Calculated properties

compound  symmetry  case  measured  functional  remark  volume [Å³ per atom]
tetragonal Al1 V5  P4/mmm  -  -  DFT (PBEsol)  -  13
Sr2Ag2AsPO8  Amm2  -2% uniaxial strain along [010]  -  DFT (PBEsol)  -  14
Sr3FeNb2O9  P-3m1  -  -  DFT (PBEsol)  -  13
MgSe  P42/mnm  -  -  DFT (PBEsol)  -  27
tetragonal ordered Mg₀.₅Hg₀.₅SiSb₂  I4̄  -  -  r2SCAN meta-GGA  -  30
monoclinic Cs1 Na2 S1 Sb1 Se3  Cm  -  -  r2SCAN+SOC  -  33
orthorhombic ordered Zr₀.₅Ti₀.₂₅Hf₀.₂₅O₂  Imm2  -  -  DFT (PBEsol)  -  12
cubic Cs2 Hg1 Se1  Fm3̄m  -  -  vdW-DF  -  41
alpha-lithium iodate  -  +1.6% (0001) biaxial strain  unstrained LiIO3 (P63): volume 13.44 Å³/atom (diffraction)  r2SCAN meta-GGA  -  14
tialite (dialuminium titanium pentaoxide)  -  uniaxial strain ∥ [001]: +1%  -  rigid-ion Morse (force field)  doubtful: it relaxed to a cell whose proportions differ from the given one's by over 8%  10
MgPb2S2Se  I4/mmm  at 8 GPa  -  r2SCAN meta-GGA  -  22
cubic Mg4 O1 Te3  P4̄3m  -  -  r2SCAN+rVV10  -  26
monoclinic Ba3 Te1  C2/m  -  -  PET-OMAD-S (machine-learned potential)  -  56
TaW3  P4/mmm  -  -  r2SCAN meta-GGA  -  16
trigonal Br6 Cs1 Ge1 Sb1  P312  -  -  PET-OMAD-S (machine-learned potential)  -  40
tetragonal ordered Cs₁.₅K₀.₅PtH₂  P4̄m2  -  -  DFT (PBEsol)  -  28